Benchmark for antiperovskite Cr3GaN

Lattice constant a: calculated: GGA-PBE 3.822 Å; r²SCAN 3.794 Å; GGA-PBEsol 3.777 Å | measured: 3.876 Å (perovskite); 3.88 Å (powder)